{"compound": "ClPSr2", "space_group": "Fd-3m", "method": "r2SCAN+rVV10", "mean atomic volume [Å^3/atom]": 29.6}
{"compound": "Ag4Au3Pd2", "space_group": "C2/m", "method": "r2SCAN+rVV10", "mean atomic volume [Å^3/atom]": 16.4}
{"compound": "CaRu6SiP3", "space_group": "P-6m2", "method": "DFT-r2SCAN", "mean atomic volume [Å^3/atom]": 14.1}
{"compound": "Be3K2Te4", "space_group": "C222", "method": "r2SCAN+rVV10", "mean atomic volume [Å^3/atom]": 26.9}
{"compound": "Ba3S3ScTe2", "space_group": "P6_3/mcm", "method": "r2SCAN+rVV10", "mean atomic volume [Å^3/atom]": 30.0}
{"compound": "B2 PtSc", "space_group": "Pm-3m", "experiment": "volume 17.48 Å³/atom (diffraction)", "method": "DFT-r2SCAN", "mean atomic volume [Å^3/atom]": 17.7}
{"compound": "BaO5Ra2Ti", "space_group": "P4/mmm", "method": "DFT-r2SCAN", "mean atomic volume [Å^3/atom]": 17.5}
{"compound": "BaRu2Si2", "space_group": "I4/mmm", "method": "DFT-PBE", "mean atomic volume [Å^3/atom]": 20.8}